Ba2CuO2F (R-3m) (+1% biaxial strain in the (0001) plane) was studied in vdW-DF-cx, where its computed Eg (direct) equals 2.324 eV.
In2GaAlO6 (P-6m2) (+0.8% biaxial strain in the (0001) plane) was studied in LDA, where its computed Eg (direct) equals 2.036 eV.
Experimentally, NaLiZnS2 (alloy, P-3m1) has a band gap of 3.41 eV (UV-Vis transmission). NaLiZnS2 (P3m1) was studied in DD-RSH-CAM, where its computed Eg (direct) equals 3.840 eV.
Ba2GaO3Br (P4/nmm) (on the lattice of Ba2InO3Br) was studied in evGW0@r2SCAN, where its computed Eg (direct) equals 3.244 eV.
AgInGeSe4 (I-4) (+0.5% uniaxial strain along [001]) was studied in HSE, where its computed Eg (direct) equals 1.899 eV, its elastic strain energy equals 0.055 meV per atom and its σ (uniaxial, tension positive) equals 0.135 GPa.
Rb2ZnGeTe4 (I-42m) was studied in MS2, where its computed Eg (direct) equals 1.253 eV.
Al4NP2Sb (P-4m2) (+1.6% biaxial strain in the (110) plane) was studied in HSE, where its computed Eg (direct) equals 0.734 eV, its elastic strain energy equals 4.627 meV per atom and its mean biaxial stress (tension positive) equals 2.391 GPa.
Within MS-PBEl, CdGaSbSe (R3m) (-3% biaxial strain in the (0001) plane) is found to have a computed Eg (direct) of 0.222 eV.
In experiments on Ga0.25Al0.75N (alloy, wurtzite, P63mc), the band gap is 5.25 eV (film, 300 K, deep-UV photoluminescence). Within HSE, ordered Ga0.25Al0.75N (R-3m) (-3% biaxial strain in the (0001) plane, other dimensions held) is found to have a computed Eg (direct) of 5.825 eV.
Cd2Al2O5 (Ima2) (on the lattice of Ca2Al2O5) was studied in r²SCAN, where its computed Eg (direct) equals 1.448 eV.
Rb3SbTe3 (R3m) was studied in evGW0@PBEsol, where its computed Eg (direct) equals 2.214 eV.
Within TASK, BeZn2S3 (Imm2) is found to have a computed Eg (direct) of 4.614 eV.
ordered Mg0.4Cd0.6Se (I-4m2) (+1% biaxial strain in the (001) plane) was studied in HSE, where its computed Eg (direct) equals 2.237 eV.
Within LDA, LiSc2NbO6 (R3) is found to have a computed Eg (direct) of 3.802 eV.
When unstrained GaSb (cubic, F-43m) is measured, the band gap is 0.72 eV (300 K). gallium antimonide-I (+4.5% shear strain between [110] and [001]) was studied in r2SCAN0, where its computed Eg (direct) equals 1.597 eV, its elastic strain energy equals 8.653 meV per atom and its shear stress component equals 2.254 GPa.
Within HSE06+D3(BJ), Sn3S5Te (P31m) is found to have a computed Eg (direct) of 1.902 eV.
Within r²SCAN, Sc7GaN8 (I4/mmm) (on the lattice of Sc7InN8) is found to have a computed Eg (direct) of 0.605 eV.
Within HSE, ordered MgS0.6Se0.4 (I-4m2) is found to have a computed Eg (direct) of 3.904 eV.
Experimentally, Al0.8In0.2N (alloy, P63mc) has a band gap of 4.44 eV (film, in the basal plane, 300 K, spectroscopic ellipsometry). Within HSE, InAl4N5 (Imm2) (-1% biaxial strain in the (001) plane) is found to have a computed Eg (direct) of 3.444 eV.
Within HSE, ordered Rb0.8K0.2H (R-3m) (-2% biaxial strain in the (0001) plane) is found to have a computed Eg (direct) of 3.974 eV.
Within HSE, Rb2SiP2 (Ibam) is found to have a computed Eg (direct) of 2.550 eV.
Rb2LiTcO4 (I-4) was studied in revPBE0, where its computed Eg (direct) equals 2.846 eV.
Within DD-r2SCANH, Rb2NaAgTiS4 (C222) (on the lattice of Rb2NaAgTiSe4) is found to have a computed Eg (direct) of 4.106 eV.
MgSn2O3 (Pmm2) was studied in GGA-PBEsol (remark: doubtful: the gap is so narrow that the bands may be crossed or inverted), where its computed Eg (direct) equals 0.469 eV.